Computed values

crystal	space group	system	functional	remark	result	experimental value
Ti2Si	P63/mmc	-	DFT-r2SCAN	-	bulk modulus 148 GPa	-
Co3Cu5C	P-3m1	-	DFT-r2SCAN	-	average volume per atom 11 Å3/atom	-
Zn16PdSn7O32	C2/m	-	r²SCANh	-	average volume per atom 11 Å3/atom	-
HfSi2N4	#166	-	DFT-r2SCAN	-	computed energy band gap 2.1 eV	-
SnTiMg5Sr2K2Sb6TeO30	#143	-	DFT-r2SCAN	-	calculated density 4.97 g/cm3; energy above the lowest-energy combination of other phases 27 meV per atom; cohesive energy of the solid 4.77 eV per atom	-
SnPbK2I2Cl4	#14	-	r²SCAN+rVV10	-	average volume per atom 34 Å3/atom	-
ThZn2Rb2Se3S2	#63	-	DFT-r2SCAN	-	formation energy -1.5 eV per atom	-
Ru2Se3S	P21	interstitial H	a hydrogen-like model (on r²SCAN+rVV10's band mass)	a hydrogen-like estimate	donor ionization energy 0.01 eV; depth of the deepest CTL from the closest band edge 0.01 eV	-
InNi4Y	#65	-	DFT-r2SCAN	-	bulk modulus 141 GPa	-
AlY3O6	#36	-	DFT-r2SCAN	-	self-trapped hole (STH) binding energy 0.62 eV; single-particle level of the hole polaron measured from the VBM 1.93 eV	-
AlCo5Zr2B2	#127	-	DFT-r2SCAN	-	average volume per atom 11 Å3/atom	-
Ta6AlBi	P4mm	-	DFT-PBEsol	-	magnetic moment 0.0 μ_B/atom	-
TaCuO3(0001) surface	#148	-	DFT-r2SCAN	-	surface energy σ 0.2 J m-2	-
ordered Cd0.5Zn0.5Se0.5S0.5	#26	-	DFT-HSE06	-	computed energy band gap 2.3 eV	Cd0.5Zn0.5Se0.5S0.5 (wurtzite, P63mc): band gap = 2.43 eV (film, 300 K, optical transmission)
orthorhombic VYO3	-	-	r²SCAN+U	-	average volume per atom 11 Å3/atom	volume = 11.14 Å³/atom (diffraction)
ZrCeAs2	#166	-	DFT-r2SCAN	-	formation energy -1.5 eV per atom	-